crystal; symmetry; method; result; measured
Hf4ZnAlC2; P-6m2, hexagonal; DFT (r2SCAN); "average Hf Bader charge 1.61 e; average Zn Bader charge -1.03 e; average Al Bader charge -0.90 e; average C Bader charge -2.25 e"; -
C14H14OSe; P-1; r²SCAN+rVV10; "Vzz(O) 15.2 ×10²¹ V/m²; O quadrupolar asymmetry parameter ηQ 0.76; absolute value of the nuclear quadrupole coupling constant of oxygen 9.38 MHz; O NQR frequency ν_NQR (highest line) 2.58 MHz; Vzz(Se) -52.3 ×10²¹ V/m²; Se quadrupolar asymmetry parameter ηQ 0.59"; -
Ba8NiAu2; C2/m, monoclinic; DFT (r2SCAN); "Ba–Ni nearest-neighbor distance 3.06 Å; Ba–Au nearest-neighbor distance 3.30 Å"; -
Sr3BiP; P21/c, monoclinic; r²SCAN shifted to the HSE06 gap + spin-orbit coupling; "principal refractive index at 589 nm (axis inclined 7° to c) 3.05; nb(589 nm) 3.27; refractive index at 589 nm nearly normal to the bc plane 3.54"; -
CsTlSeO3; P-3m1, trigonal; DFT (r2SCAN); "average Cs Bader charge 0.86 e; average Tl Bader charge 0.80 e; average Se Bader charge 1.92 e; average O Bader charge -1.19 e"; -
Ag2PbInCl8; P2/m; r²SCAN+rVV10; electronic density of states N(EF) with SO coupling 0.29 per eV per atom; -
AgPdIrF6; P42nm, tetragonal; DFT (r2SCAN); "average Ag Bader charge 0.87 e; average Pd Bader charge 1.25 e; average Ir Bader charge 1.81 e; average F Bader charge -0.65 e"; -
Au3SnBi3; R-3; r²SCAN+rVV10; "volume-specific absorption cross-section σ_abs/V of a small sphere in H₂O (400–700 nm) 12 μm²/μm³; volume-specific absorption cross-section σ_abs/V of a small sphere in H₂O (700–1350 nm) 3.3 μm²/μm³"; -
T1-phase sodium niobium oxide; -; hybrid DFT (HSE06); "calculated minimum direct band gap 3.15 eV; calculated SOC-corrected band gap 3.12 eV"; NaNbO3 (Pbcm): smallest direct gap = 4.45 eV (295 K, spectroscopic ellipsometry), band gap = 3.4 eV (photoconductivity)
NiPtP; Pmn21, orthorhombic; DFT (r2SCAN); "electronic density of states N(EF) with SO coupling 0.40 per eV per atom; binding energy per atom relative to free atoms (SOC included) 4.79 eV atom⁻¹"; -
LaFe12O19; P63/mmc; r²SCAN+U; E_form -1.8 eV atom⁻¹; -
TiCu4ZnAl2; I41/amd, tetragonal; DFT (r2SCAN); "unscreened plasma frequency 3.49 eV; square root of the mean-square Fermi velocity 5.83 ×10⁵ m/s; ρ0λ product 24.4 ×10⁻¹⁶ Ω m²; lowest plasma frequency ωp 2.82 eV; maximum plasma frequency 3.78 eV; ρλ product along the best axis 20.2 ×10⁻¹⁶ Ω m²"; -